DFT results

1. α-molybdenum ditelluride, nanosheet, thickness of 2 layers: HSE06@PBE theoretical smallest direct gap 1.537 eV [lab value: bulk MoTe2 (P63/mmc): smallest direct gap = 1.03 eV (room-temperature photoluminescence)]